First-principles data

MgZn4SSe4 in I-4m2 (-1% uniaxial strain along [001]) was studied in SevenNet-l3i5 (machine-learned potential), where its volume per atom equals 23.5 Å3/atom.
Within HSEsol, AuHf₄Ir in P4/mmm, no. 123 is found to have a volume per atom of 19.2 Å3/atom.
Within LDA, Sb₂Se₂Te in R3̄m, no. 166 is found to have a volume per atom of 27.1 Å3/atom. Experimentally, Sb2Se2Te (R3m) has a volume of 28.79 Å³/atom (diffraction).
LuRu₂Si₂Y in P4mm, no. 99 was studied in BEEF-vdW, where its volume per atom equals 18.9 Å3/atom.
Cl₃MgTl in Pm3̄m, no. 221 was studied in r2SCAN, where its volume per atom equals 24.5 Å3/atom.
Within r2SCAN, RuTa₂ in Fmmm, no. 69 is found to have a volume per atom of 16.5 Å3/atom.
Pt₃S₆Se₂Ti in P3m1, no. 156 was studied in r2SCAN+D3(BJ), where its volume per atom equals 19.7 Å3/atom.
In4AlGaP2As4 in Cm was studied in PBEsol, where its volume per atom equals 25.4 Å3/atom.
Ir2PtNiAl2 in P4mm was studied in PET-OMat-S (machine-learned potential), where its volume per atom equals 13.6 Å3/atom.
Within CAM-B3LYP+SOC, Ag₂KPS₄ in I4̄2m, no. 121 is found to have a volume per atom of 23.8 Å3/atom. When it is measured, the volume is 22.56 Å³/atom (diffraction).
Within HSE06, GeO₄Zn₂ in I4̄2m, no. 121 is found to have a volume per atom of 13.3 Å3/atom. Experimentally, GeO4Zn2 (R-3) has a volume of 13.41 Å³/atom (diffraction).
Within HISS, ClCsHORb in P1, no. 1 is found to have a volume per atom of 28.0 Å3/atom.
AlPtY in P6̄2m, no. 189 was studied in PBEsol, where its volume per atom equals 19.2 Å3/atom.
Within mBEEF, Ge₃Pt₄SiTi₄ in P4̄3m, no. 215 is found to have a volume per atom of 17.0 Å3/atom.
Within PET-OMat-S (machine-learned potential), chalcopyrite N₂SiZn (-1% biaxial strain in the (110) plane) is found to have a volume per atom of 10.4 Å3/atom.
Within vdW-DF3-opt2, Zr2SSeTe2 in P3m1 (-1% uniaxial strain along [11-20]) is found to have a volume per atom of 26.7 Å3/atom.